Calculated properties

A (10-11) film of Fr2BiF6 (about 8 Å thick (on the ordered crystal's own axes), with Cl for the outermost F) was studied in DFT-HSE06, where its calculated Eg equals 0.0 eV.

Ti3NiPt3Bi4 (space group Cm) was studied in DFT-HSE06, where its calculated Eg equals 0.8 eV.

SrCd2N2 (space group P-3m1) was studied in DFT-HSE06, where its calculated Eg equals 0.5 eV.

Within DFT-r2SCAN, Sc5HfN4(1 0 0) surface (space group C2/m) (6.7 Å thick film) is found to have a calculated Eg of 0.0 eV.

ZnAlSbTe(11-20) surface (space group R3m) (8.7 Å thick film) was studied in DFT-HSE06, where its calculated Eg equals 1.9 eV.

FeCo5(0 1 0) surface (space group Cmmm) (21.0 Å thick film) was studied in PBEsol+DMFT, where its calculated Eg equals 0.0 eV.

Within DFT-PBEsol, Zr2TiCo2Si3 (space group Cmc21) is found to have a calculated Eg of 0.0 eV.

In experiments on bulk GeO2 (rutile, P42/mnm), the band gap is 4.68 eV (10 K, optical absorption). monoclinic germanium dioxide(0 0 1) surface (4.4 Å thick film) was studied in HISS, where its calculated Eg equals 4.5 eV.

BaCu2GaS4(1 0 0) surface (space group I-42m) (15.8 Å thick film) was studied in r2SCAN+D3(BJ)-ATM+SOC, where its calculated Eg equals 0.0 eV.

LaTiGe(1 0 0) surface (space group P4/nmm) (4.1 Å thick film) was studied in HSE12s, where its calculated Eg equals 0.0 eV.

yttrium monoxide(11-20) surface (space group R-3m) (10.7 Å thick film) was studied in DFT-HSE06, where its calculated Eg equals 0.0 eV.

Within SOGGA, CaBi2O4(0 1 0) surface (space group Fdd2) (14.9 Å thick film) is found to have a calculated Eg of 1.9 eV.

Within mBEEF, RhCo2Ni2Al5(1 1 0) surface (space group P4/mmm) (8.1 Å thick film) is found to have a calculated Eg of 0.0 eV.

SrCaScAgTe4 (space group P2/m) was studied in PBE0, where its calculated Eg equals 1.8 eV.

TaRhNiZn(1 0 0) surface (space group I-4m2) (7.7 Å thick film) was studied in HISS, where its calculated Eg equals 0.0 eV.

Within DFT-PBEsol, Ir2RhCo3(11-20) surface (space group P3m1) (6.6 Å thick film) is found to have a calculated Eg of 0.0 eV.